Cd1 Mg2 O4 Zn1 [Pm], -1% (001) biaxial strain / PBEsol (remark: without LO-TO splitting) / highest-frequency Γ mode without LO–TO splitting 595 cm^-1
C7 Ta6 Zr1 [Immm] / PET-OMAD-S (machine-learned potential) / softest optical mode frequency at q = 0 (negative if unstable) 78.77 cm^-1
tetragonal lanthanum oxyfluoride [P4/nmm] / GW (G₀W₀@PBE) (remark: doubtful) / calculated minimum direct band gap 7.739 eV
K2 Nb1 O6 Ta1 [Fm-3m] / PBEsol / total energy with respect to the P4mm structure 1.37 meV/atom
O8 Si1 Ti3 [P2/m], -2.4% (001) biaxial strain / PET-OMat-S (machine-learned potential) / strain energy 12.76 meV/atom / mean biaxial stress (tension positive) -8.471 GPa
CuSn2ZnO4 [P4mm] / rVV10 / electronic DOS in a window of about ±0.2 eV centered on the Fermi energy 0.250 states/eV per atom
tetragonal titanium hydride, -0.5% (110) biaxial strain / PBEsol / calculated energy band gap 0.00 eV; vs measured: unstrained TiH2 (phase not stated): band gap 0 eV (a metal, no gap)
ordered Ta<sub>0.5</sub>Nb<sub>0.5</sub>C [R-3m], under 1.5 GPa pressure / AM05 / calculated energy band gap 0.00 eV
Al2 O6 Pb1 Ti1 [I-42m], under 10 GPa pressure / PBE / volume per atom 9.9 Å3/atom
Co1 Mn2 Ni1 [P2/m] / PBEsol / shortest Co–neighbor distance in the first coordination shell 2.418 Å / longest Co bond length in the first coordination shell 2.446 Å
Bi1 Ca3 O7 Ta1 [I4mm] / PBE / volume per atom 17.5 Å3/atom
Nb5 S4 [I4/m] / GFN1-xTB (tight binding) / elastic tensor component C<sub>33</sub> 112.5 GPa / elastic tensor component C<sub>44</sub> 43.64 GPa / ν<sub>H</sub> 0.286 / longitudinal wave velocity of the polycrystalline aggregate 4.099 km s⁻¹ / transverse elastic wave velocity in the polycrystal 2.245 km s⁻¹ / Debye temperature Θ<sub>D</sub> from the average sound velocity 287.3 K
C1 N2 Ti2 V1 [C2], Imm2-type ordering / r2SCAN / electronic DOS in a window of about ±0.4 eV centered on the Fermi energy 0.446 states/eV per atom
Pt1 S2 Se2 Sn1, isolated sheet, in-plane strain: +1.6%, biaxial / PW91 / electron effective mass 0.55 m_e
Ca3 Ge1 Se4 [Pmmm] / HSE06@PBE / calculated energy band gap 1.92 eV
Cr1 Fe1 Pd6 [I4mm], +0.75% [110] uniaxial strain / SevenNet-0 (machine-learned potential) / volume per atom 14.8 Å3/atom
Ge2 Ni1 Ru1 [P2<sub>1</sub>], -1.6% (010) biaxial strain / PBEsol / strain energy 5.926 meV/atom / mean biaxial stress (tension positive) -4.363 GPa
Y2ScAlN4 [P2/m] / PBEsol / softest optical mode frequency at q = 0 (negative if unstable) 49.14 cm^-1
CuMg4As3 [P-6m2], at 4 GPa / PBEsol / ΔV/V -10.45 %
shandite-type Rh<sub>3</sub>Pb<sub>2</sub>Se<sub>2</sub> / SevenNet-0 (machine-learned potential) / volume per atom 20.5 Å3/atom
AuBr (gold(I) bromide), isolated sheet, uniaxial strain ε<sub>yy</sub> = +6%, y in-plane and ⊥ shortest lattice vector / PBEsol / EA 3.34 eV
Sb2 Sn2 Te5 [P-1] / HSE06 / calculated energy band gap 0.00 eV
Mo1 O9 W2 [Cmmm], +1.5% [001] uniaxial strain / PBEsol (remark: doubtful: the gap is so narrow that the bands may be inverted) / electron effective mass 0.22 m_e
Ge2 O8 Si1 Sn1 [C2/m], C2/m configuration, 33% heteroatomic pairs / MACE-MPA-0 (machine-learned potential) / transverse elastic wave velocity in the polycrystal 4.615 km s⁻¹ / Debye temperature Θ<sub>D</sub> from the average sound velocity 708.0 K
WC-type vanadium nitride / MACE-MPA-0 (machine-learned potential) / softest optical mode frequency at q = 0 (negative if unstable) 323.5 cm^-1
SnSe2, sheet / SCAN (remark: doubtful: the differences between the cells may be largely numerical noise or rounding; without LO-TO splitting) / highest-frequency Γ mode without LO–TO splitting 246 cm^-1
MgCoTe2 [P-4m2] / PBEsol (remark: not the ground state; doubtful) / near-E<sub>F</sub> spin polarization -23.73 % / maximum atom-resolved spin moment 0.983 μB
cesium silver antimony chloride double perovskite [Fm-3m] / PBE / calculated energy band gap 1.38 eV
ordered In<sub>0.75</sub>Ga<sub>0.25</sub>P [Amm2] / PET-OMat-S (machine-learned potential) / Debye temperature Θ<sub>D</sub> from the average sound velocity 308.2 K
Cu<sub>3</sub>VO<sub>4</sub> (copper(I) vanadate) [I-42m], under 6 GPa pressure / GLLB-SC / calculated energy band gap 1.57 eV; vs measured: Cu3VO4 (I-42m): optical gap 1.17 eV (roughly, at an unstated temperature, by diffuse reflectance, on a powder)
Cd1 Mg1 O3 Zn1 [P-3m1], -2% (11-20) biaxial strain / HSE06 / calculated energy band gap 2.67 eV
Hf1 O8 Si1 Ti2 [Pmmm], under 5 GPa pressure / PBEsol / electron effective mass 0.93 m_e